- anatase HfO2 (I4_1/amd), ε_biax = -1% in the (001) plane: r2SCAN atomic volume 14 Å^3/atom; vs measured: unstrained HfO2 (P21/c): volume = 11.53 Å³/atom (diffraction)
- NbRu3Al2 (Cmmm): MACE-MPA-0 (machine-learned potential) atomic volume 15 Å^3/atom
- Ga2Al2As3Bi (Pm): PBE atomic volume 26 Å^3/atom
- AgIn (P4/mmm): PBE+D3(BJ) atomic volume 20 Å^3/atom
- GaAlB2N4 (P1), P1 ordering, 54% unlike pairs: PW91 atomic volume 9 Å^3/atom
- RuCoPtSi6 (Imm2): PBE atomic volume 15 Å^3/atom
- Zn3NCl3 (Pm-3m): PW91+U atomic volume 16 Å^3/atom
- NbMo3S7Se (Pm), ε_biax = +3% in the (001) plane: rev-vdW-DF2 atomic volume 19 Å^3/atom
- TiVC2 (R-3m), ε_biax = -1% in the (11-20) plane: PBE atomic volume 9 Å^3/atom
- CaLaAlO4 (I4mm): MACE-MPA-0 (machine-learned potential) atomic volume 12 Å^3/atom
- InN (F-43m): r2SCAN+rVV10 atomic volume 16 Å^3/atom; vs measured: InN (P63mc): volume = 15.39 Å³/atom (diffraction)
- GeSi7 (Amm2), +1% strain applied along the [001] axis: Tersoff (force field) atomic volume 20 Å^3/atom
- In2TeO (Ima2), 1 GPa: PBEsol atomic volume 26 Å^3/atom
- NbMoPt4Si6 (Pm), -1.5% uniaxial strain along [010]: MACE-MPA-0 (machine-learned potential) atomic volume 15 Å^3/atom
- Li3Sb (P4/mmm): LDA atomic volume 17 Å^3/atom; vs measured: Li3Sb (Fm-3m): volume = 17.75 Å³/atom (diffraction)
- NbTaN2 (P-3m1): r2SCAN atomic volume 11 Å^3/atom
- Pd3Cu (Pmmm): AM05 atomic volume 14 Å^3/atom
- Na3BiO4 (Cmmm): PBEsol atomic volume 13 Å^3/atom; vs measured: Na3BiO4 (P2/c): volume = 13.08 Å³/atom (diffraction)
- BaSrRu2O6 (P4/mmm), ε_biax = -0.5% in the (100) plane: PBEsol atomic volume 12 Å^3/atom
- CaZnAsI (Pmm2): WC atomic volume 33 Å^3/atom
- CdI2-type SnSe2: PBE+D3 atomic volume 27 Å^3/atom; vs measured: volume = 25.73 Å³/atom (diffraction)
- Ta3Ag (Pm-3m): PBEsol atomic volume 17 Å^3/atom
- NaLiCu2S2 (Immm): r2SCAN atomic volume 23 Å^3/atom
- NbWO4 (Pmn2_1): PBE atomic volume 12 Å^3/atom